EuFe5 [P6/mmm] was studied in PET-OMat-S (machine-learned potential), where its isotropic shear modulus μ (Hill approximation) equals 47.79 GPa, its Hill Young's modulus EH equals 122.4 GPa, its elastic stiffness coefficient c11 equals 138.8 GPa, its elastic stiffness coefficient c12 equals 48.89 GPa, its elastic stiffness coefficient c13 equals 76.66 GPa and its elastic stiffness coefficient c33 equals 168.8 GPa.
Within HISS, Au2NiSn [R3m] is found to have a N(E) within ~0.2 eV of EF of 0.335 states/eV per atom and an average vF of 9.548 10⁵ m/s.
Ta2Nb2VC5 [R3m] was studied in GGA-PBEsol, where its formation energy equals -0.61 eV per atom.
PdCoO2 delafossite (-2% uniaxial strain along [0001]) was studied in r²SCAN, where its calculated band gap equals 0.00 eV. Measurements on unstrained PdCoO2 (R-3m) find a band gap of 0 eV (a metal, no gap).
face-centered cubic argon was studied in HSE06+D3, where its compression modulus equals 2 GPa. In the lab, Ar (Fm-3m) shows a bulk modulus of 2.7 GPa (fcc).
Ta4Mo3Ir [Pmmm] (+2.4% biaxial strain in the (001) plane, other dimensions held) was studied in DFT-LDA, where its N(E) within ~0.2 eV of EF equals 0.592 states/eV per atom.
TiRu4Ge3 [I4/mmm] was studied in HSE, where its calculated band gap equals 0.00 eV.
Within r²SCAN, ScAgCu2F8 [I-4] is found to have a calculated band gap of 0.43 eV.
Within PET-OMat-S (machine-learned potential), V3Ir3Ge2Si [P-62m] is found to have an elastic stiffness coefficient c44 of 83.30 GPa, a Poisson's ratio (Voigt–Reuss–Hill average) of 0.298, a longitudinal wave velocity of the polycrystalline aggregate of 5.093 km s⁻¹, a polycrystalline shear wave velocity of 2.729 km s⁻¹ and a Debye temperature derived from elastic moduli of 370.7 K.
Within SevenNet-l3i5 (machine-learned potential), YLa2O4Cl [P4/mmm] is found to have an elastic stiffness coefficient c11 of 141.4 GPa, an elastic stiffness coefficient c12 of 54.24 GPa, an elastic stiffness coefficient c13 of 16.11 GPa, an elastic stiffness coefficient c33 of 64.24 GPa and an elastic stiffness coefficient c44 of -10.10 GPa.
Within GGA-PBEsol, Al3PAsSb [P3m1] is found to have a formation energy of -0.31 eV per atom.
Ta6PdPt [Pm-3] (-1.6% uniaxial strain along [111]) was studied in r²SCAN, where its cell parameter a equals 5.161 Å, its density equals 16.76 g/cm³, its mean nearest-neighbor separation equals 2.650 Å, its shortest Pt–X distance (X in the first shell) equals 2.871 Å, its maximum distance from Pt to its first-shell neighbors equals 2.898 Å and its mean transverse normal strain equals 0.563 %.
Rb2K2MgBi2 [R-3m] was studied in GGA-PBEsol (remark: doubtful: the gap is so narrow that the bands may be inverted), where its conduction-band effective mass equals 0.14 m_0.
Within TASK, NaTbO2 [R-3m] is found to have a magnetic moment per atom of 1.50 μ_B/atom.
Ba2ZnAsSb [Cmc21] was studied in PBEsol+D3, where its conduction-band effective mass equals 0.49 m_0.
Pd3Co2In2 [C2/m] was studied in PBEsol+SOC, where its magnetic moment per atom equals 0.45 μ_B/atom.